When monoclinic Zn₂Te₃O₈ (space group C2/c, No. 15) is calculated with BLYP (remark: it relaxed far from the starting structure), the static permittivity is 13.6. When it is measured, the static permittivity is 16.2 (monoclinic, ceramic, microwave). When c-Zr₃N₄ (space group I4̄3d, No. 220) is calculated with PBE0, the volume is 10.9 Å³ per atom. Experimentally, Zr3N4 (I-43d) has a volume of 10.94 Å³/atom (diffraction).